First-principles data

DFT (r2SCAN) gives W-site Mo (Mo_W) in trigonal WTi₂SiC₄ [P3m1] (1 in 4) a unit-cell parameter a of 3.245 Å, a c-axis lattice parameter of 10.82 Å, a mean distance between the dopant and its 4 nearest neighbours of 2.047 Å and a ΔV/V (per-atom volumes) of -0.003 %. DFT (r2SCAN) predicts that Si-site Pd (Pd_Si) in β-molybdenum disilicide [P6₂22] (1 in 18) has a unit-cell parameter a of 4.644 Å, a c-axis lattice parameter of 6.507 Å, a mean distance between the dopant and its 10 nearest neighbours of 2.634 Å and a ΔV/V (per-atom volumes) of 1.512 %. DFT (r2SCAN) gives MgHg3Te4 [Pmn21] a unit-cell parameter a of 9.244 Å, a unit-cell parameter b of 7.999 Å and a c-axis lattice parameter of 7.594 Å. DFT (r2SCAN) predicts that Ir-site Pd (Pd_Ir) in hexagonal Ba₃IrC₃N₃ [P6₃/m] (1 in 4) has a unit-cell parameter a of 9.302 Å, a c-axis lattice parameter of 5.800 Å, a mean distance between the dopant and its 3 nearest neighbours of 1.950 Å and a ΔV/V (per-atom volumes) of 0.874 %. DFT (r2SCAN) predicts that Ga substituting for Si in Mg3ZnSi2O8 [P-3m1] (1 in 6) has a unit-cell parameter a of 5.919 Å, a c-axis lattice parameter of 4.828 Å, a mean distance between the dopant and its 4 nearest neighbours of 1.852 Å and a ΔV/V (per-atom volumes) of 0.648 %. DFT (r2SCAN) predicts that Si-site As (As_Si) in cubic Mo₆GaSi [Pm3̄] (1 in 4) has a unit-cell parameter a of 4.917 Å, a mean distance between the dopant and its 12 nearest neighbours of 2.764 Å and a ΔV/V (per-atom volumes) of 0.341 %. DFT (r2SCAN) gives Al-site Hg (Hg_Al) in orthorhombic Ga₃AlN₂P₂ [Amm2] (1 in 4) a unit-cell parameter a of 3.550 Å, a unit-cell parameter b of 6.928 Å, a c-axis lattice parameter of 10.13 Å, a mean distance between the dopant and its 2 nearest neighbours of 2.373 Å and a ΔV/V (per-atom volumes) of 1.848 %. r2SCAN+rVV10 predicts that trigonal Mg₂CoBr₆ [P3̄1m] has a unit-cell parameter a of 6.561 Å, a c-axis lattice parameter of 6.208 Å, a ρ_calc of 4.212 g/cc, a mean nearest-neighbour distance of 2.613 Å and an average interlayer spacing of 6.208 Å. DFT (r2SCAN) predicts that Bi substituting for Ti in Ag3TiF7 [R3m] (1 in 4) has a unit-cell parameter a of 7.299 Å, a c-axis lattice parameter of 9.730 Å, a mean distance between the dopant and its 7 nearest neighbours of 2.305 Å and a ΔV/V (per-atom volumes) of 2.927 %. DFT (r2SCAN) gives monoclinic Cd₂Sn₂PSb₃ [C2] a unit-cell parameter a of 14.05 Å, a unit-cell parameter b of 6.435 Å, a c-axis lattice parameter of 6.376 Å and a lattice parameter β (conventional cell) of 116.2 degrees. DFT (r2SCAN) predicts that rhombohedral Al₄PAsSb₂ [R3m] has a unit-cell parameter a of 4.156 Å and a c-axis lattice parameter of 40.84 Å. hybrid DFT (HSE06) predicts that Al substituting for Ga (site 2 of 6) in Ga4AsSb3 [Cm] (12.5% Al) has a unit-cell parameter a of 14.78 Å, a unit-cell parameter b of 8.529 Å, a c-axis lattice parameter of 7.372 Å, a mean distance between the dopant and its 4 nearest neighbours of 2.586 Å and a ΔV/V (per-atom volumes) of 0.075 %. DFT (r2SCAN) gives hexagonal AgAlO₂ (silver aluminate) [P6₃/mmc] a unit-cell parameter a of 2.879 Å and a c-axis lattice parameter of 12.25 Å. Measurements on it find a = 2.896, c = 12.219 Å (structure determination). DFT (r2SCAN) predicts that an isolated sheet of ZnIn₂Se₄ (zinc indium selenide) has a unit-cell parameter a of 4.057 Å and a z_max − z_min of the atomic positions of 10.02 Å. hybrid DFT (HSE06) predicts that Y-site In (In_Y) in T-yttrium niobate (1 in 8) has a unit-cell parameter a of 5.170 Å, a c-axis lattice parameter of 10.95 Å, a mean distance between the dopant and its 8 nearest neighbours of 2.302 Å and a ΔV/V (per-atom volumes) of -0.944 %. DFT (r2SCAN) gives C-site B (B_C) (site 1 of 4) in triclinic Ge₇Si₅C₄ [P1] (1 in 8) a unit-cell parameter a of 3.498 Å, a unit-cell parameter b of 6.259 Å, a c-axis lattice parameter of 12.29 Å, an average distance from the dopant atom to the nearest neighboring atom of 1.704 Å and a ΔV/V (per-atom volumes) of 0.759 %. hybrid DFT (HSE06) predicts that N-site P (P_N) (next to 2 Si) in orthorhombic Mg₂SnSiN₄ [P222₁] (6.25% P) has a unit-cell parameter a of 4.790 Å, a unit-cell parameter b of 8.893 Å, a c-axis lattice parameter of 4.775 Å, a mean distance between the dopant and its 2 nearest neighbours of 2.138 Å and a ΔV/V (per-atom volumes) of 4.801 %. DFT (r2SCAN) gives triclinic Ge₅Si₅C₂ [P1] a unit-cell parameter a of 3.641 Å, a unit-cell parameter b of 6.430 Å and a c-axis lattice parameter of 9.720 Å. DFT (r2SCAN) predicts that Cu-site Pt (Pt_Cu) (site 3 of 3) in monoclinic VPd₆Cu₅ [C2/m] (1 in 15) has a unit-cell parameter a of 3.924 Å, a unit-cell parameter b of 11.73 Å, a c-axis lattice parameter of 7.026 Å, a mean distance between the dopant and its 12 nearest neighbours of 2.717 Å and a ΔV/V (per-atom volumes) of 1.003 %. DFT (r2SCAN) gives tetragonal Co₂AuTe₄ [I4₁/amd] a unit-cell parameter a of 7.717 Å and a c-axis lattice parameter of 10.91 Å. DFT (r2SCAN) gives Ni substituting for In in thortveitite-type In2Ge2O7 [C2/m] (1 in 6) a unit-cell parameter a of 6.596 Å, a unit-cell parameter b of 8.775 Å, a c-axis lattice parameter of 4.907 Å, a mean distance between the dopant and its 6 nearest neighbours of 2.018 Å and a ΔV/V (per-atom volumes) of -2.648 %. DFT (r2SCAN) predicts that Sn-site Si (Si_Sn) (next to 3 Ge and 1 Sn) in monoclinic Sn₂Ge₃ [Cm] (1 in 12) has a unit-cell parameter a of 7.317 Å, a unit-cell parameter b of 21.33 Å, a c-axis lattice parameter of 4.224 Å, a mean distance between the dopant and its 4 nearest neighbours of 2.487 Å and a ΔV/V (per-atom volumes) of -1.966 %. DFT (r2SCAN) gives monoclinic Pd₅Sn [C2/m] a unit-cell parameter a of 8.690 Å, a unit-cell parameter b of 4.038 Å, a c-axis lattice parameter of 5.578 Å, a ρ_calc of 11.54 g/cc, a mean nearest-neighbour distance of 2.773 Å and a lattice parameter β (conventional cell) of 106.8 degrees. DFT (r2SCAN) predicts that Pb substituting for In in InGa2AlP4 [Pm] (1 in 4) has a unit-cell parameter a of 6.870 Å, a unit-cell parameter b of 3.947 Å, a c-axis lattice parameter of 6.857 Å, a mean distance between the dopant and its 4 nearest neighbours of 2.634 Å and a ΔV/V (per-atom volumes) of 1.383 %. DFT (r2SCAN) predicts that W substituting for Sc in Sc4TiN4 [I4/m] (1 in 16) has a unit-cell parameter a of 6.982 Å, a c-axis lattice parameter of 4.480 Å, a mean distance between the dopant and its 5 nearest neighbours of 2.218 Å and a ΔV/V (per-atom volumes) of -1.366 %. DFT (r2SCAN) gives Si-site Al (Al_Si) in hexagonal Ba₂Ga₃Si [P6̄m2] (1 in 4) a unit-cell parameter a of 4.352 Å, a c-axis lattice parameter of 10.33 Å, a mean distance between the dopant and its 3 nearest neighbours of 2.521 Å and a ΔV/V (per-atom volumes) of 1.419 %. DFT (r2SCAN) gives Zn substituting for In (next to 1 In and 11 Pd) in Pd13In3 [Amm2] (1 in 6) a unit-cell parameter a of 8.114 Å, a unit-cell parameter b of 7.577 Å, a c-axis lattice parameter of 8.102 Å, a mean distance between the dopant and its 12 nearest neighbours of 2.778 Å and a ΔV/V (per-atom volumes) of -1.155 %. DFT (r2SCAN) gives Ge-site Sb (Sb_Ge) in hexagonal Hf₃GeN₂ [P6₃/mmc] (25% Sb) a unit-cell parameter a of 3.198 Å, a c-axis lattice parameter of 19.17 Å, a mean distance between the dopant and its 12 nearest neighbours of 3.089 Å and a ΔV/V (per-atom volumes) of 1.739 %. DFT-PBEsol gives Pt-site Co (Co_Pt) (next to 3 Al and 6 Hf) in hexagonal HfPtAl [P6̄2m] (1 in 9) a unit-cell parameter a of 7.107 Å, a c-axis lattice parameter of 3.481 Å, a mean distance between the dopant and its 9 nearest neighbours of 2.666 Å and a ΔV/V (per-atom volumes) of -1.529 %. DFT (r2SCAN) predicts that YRh3P [I4mm] has a unit-cell parameter a of 3.963 Å and a c-axis lattice parameter of 10.40 Å. DFT (r2SCAN) gives Na substituting for Sr in SrY2O4 [Cmcm] (16.7% Na) a unit-cell parameter a of 3.364 Å, a unit-cell parameter b of 11.18 Å, a c-axis lattice parameter of 11.03 Å, a mean distance between the dopant and its 6 nearest neighbours of 2.648 Å and a ΔV/V (per-atom volumes) of -0.340 %. DFT (r2SCAN) gives hexagonal Nb₂Co₃Al [P6₃/mmc] a unit-cell parameter a of 4.879 Å, a c-axis lattice parameter of 7.576 Å, a ρ_calc of 8.285 g/cc, a mean nearest-neighbour distance of 2.482 Å and a closest atom–atom distance of 2.353 Å.